Computed values

* Sn3Si3C8 (R3m), at 4.5 GPa: DFT (PBEsol) volume 11.8 Å³/atom
* AgSbF4 (P4/mmm): DFT (LDA) volume 13.7 Å³/atom
* tetragonal MnFe2In3 (P4/mmm, tetragonal): DFT (PBEsol) (remark: not the ground state) volume 16.0 Å³/atom
* CoIn2 (P6222), at 7.5 GPa: PET-OMAD-S (machine-learned potential) volume 16.5 Å³/atom; vs measured: CoIn2 (Fddd) at ambient pressure: volume = 18.46 Å³/atom (diffraction)
* triclinic C3H5N9 (P-1, triclinic), -3% equibiaxial strain in (001): rVV10 volume 9.4 Å³/atom; vs measured: unstrained C3H5N9 (P-1): volume = 9.92 Å³/atom (150 K, diffraction)
* monoclinic K2Ge2H4ICl (Pm, monoclinic): DFT (r2SCAN) volume 23.7 Å³/atom
* monoclinic Sn2Sb2Te3S2 (Cm, monoclinic): DFT (LDA) volume 29.0 Å³/atom
* RhPt5Cu4 (P4/mmm): DFT (r2SCAN) volume 13.7 Å³/atom
* trigonal In4B2P3As3 (P3m1, trigonal): PET-OMAD-S (machine-learned potential) volume 21.8 Å³/atom
* hexagonal ZrCr6Ge6 (P6/mmm, hexagonal), uniaxially strained by -1.5% along [0001]: DFT (PBEsol) volume 13.5 Å³/atom
* Cu2GaAlTe2Se2 (C2): DFT (r2SCAN) volume 24.5 Å³/atom
* rhombohedral NiAg2Mn2O6 (R3, rhombohedral), pressure: 4 GPa: hybrid DFT (HSE06) volume 11.2 Å³/atom
* tetragonal BeCaO2 (I-42d, tetragonal), +1.5% equibiaxial strain in (001): revTPSS volume 10.4 Å³/atom
* C7H3IN4 (P21), at 4.5 GPa: rVV10 volume 10.9 Å³/atom; vs measured: C7H3IN4 (P21) at ambient pressure: volume = 13.22 Å³/atom (100 K, diffraction)
* Au4Sn (I4/m): DFT (PBEsol) volume 18.1 Å³/atom
* hexagonal KCdCO3F (P-6m2, hexagonal): DFT (PBEsol) volume 13.8 Å³/atom; vs measured: volume = 14.44 Å³/atom (293 K, diffraction)
* Zr2NiAs2 (P63/mmc): MS-PBEl volume 17.4 Å³/atom
* monoclinic Zr4Se5S3 (Pm, monoclinic): r²SCAN+rVV10 volume 25.0 Å³/atom
* Ruddlesden-Popper Ba2ZrO4 (I4/mmm): hybrid DFT (HSE06) volume 16.8 Å³/atom; vs measured: volume = 17.16 Å³/atom (diffraction)
* cubic NbCo2Ag (Pm-3m, cubic): rMS-RPBEl volume 13.8 Å³/atom
* tetragonal Lu2FeO4 (I4/mmm, tetragonal): DFT (PBEsol) volume 11.3 Å³/atom
* cubic PbZrO3 (Pm-3m): DFT (PBEsol) volume 14.1 Å³/atom; vs measured: PbZrO3 (Pbam): volume = 14.25 Å³/atom (300 K, diffraction)
* ZrNiAs (Cmcm): r²SCAN+D3(BJ) volume 16.6 Å³/atom
* cubic KVN2 (Fd-3m, cubic): SG4 volume 17.3 Å³/atom
* Ni2Pd2Au3In2 (P1), P1 order: MACE-MPA-0 (machine-learned potential) volume 16.3 Å³/atom
* cubic Cs2InBiI6 (Fm-3m, cubic): PET-OMAD-S (machine-learned potential) volume 46.9 Å³/atom
* tetragonal Li8In (I4/mmm, tetragonal): DFT (r2SCAN) volume 19.4 Å³/atom
* cubic Mn3Pt (Pm-3n, cubic): DFT (r2SCAN) (remark: not the ground state) volume 15.2 Å³/atom; vs measured: Mn3Pt (Pm-3m): volume = 14.08 Å³/atom (diffraction)
* orthorhombic CdMg2ZnTe4 (Pmm2, orthorhombic): MS1 volume 32.9 Å³/atom
* chalcopyrite cadmium germanium phosphide, +3% equibiaxial strain in (001): hybrid DFT (HSE06) volume 23.0 Å³/atom; vs measured: unstrained CdGeP2 (I-42d): volume = 22.15 Å³/atom (diffraction)
* hexagonal NaLaNiCuAs2 (P-6m2, hexagonal), -0.8% equibiaxial strain in (0001): DFT (PBEsol) volume 19.6 Å³/atom
* rhombohedral PdCu2Li2 (R-3m, rhombohedral): DFT (r2SCAN) volume 12.4 Å³/atom